Simulation summary

Task: estimate the r2SCAN+rVV10 result for TaAlRu2 [P4/mmm].
Answer: average volume per atom 14.5 Å³/atom

Task: estimate the r2SCAN+D4 result for zinc silicon nitride [R3m, no. 160] (-0.75% biaxial strain parallel to (0001)).
Answer: average volume per atom 10.3 Å³/atom

Q: What does GGA-PBE give for HfZrNb2N4 [P-6m2]?
A: The average volume per atom is 11.4 Å³/atom.

Q: What does r2SCAN meta-GGA give for ordered K0.25Li0.75Br [Pm-3m, no. 221]?
A: The average volume per atom is 25.7 Å³/atom.

Task: estimate the GGA-PBEsol result for rhombohedral germanium telluride (-2% biaxial strain parallel to (0001)).
Answer: average volume per atom 25.6 Å³/atom
Experimentally, unstrained GeTe (Fm-3m) has a volume of 26.81 Å³/atom (diffraction).

Q: What does PET-OMat-S+D3(BJ) (machine-learned potential) give for cubic lithium antimonide?
A: The average volume per atom is 16.0 Å³/atom.
Experiment gives it a volume of 17.75 Å³/atom (diffraction).

Task: estimate the GGA-PBEsol result for aluminum [Fm-3m, no. 225] (-1% axial strain in the [001] direction).
Answer: average volume per atom 16.1 Å³/atom
Experiment gives unstrained Al (Fm-3m) a volume of 16.41 Å³/atom (diffraction).

Q: What does DFT-LDA give for Mo2SiP [P-6m2, no. 187]?
A: The average volume per atom is 14.1 Å³/atom.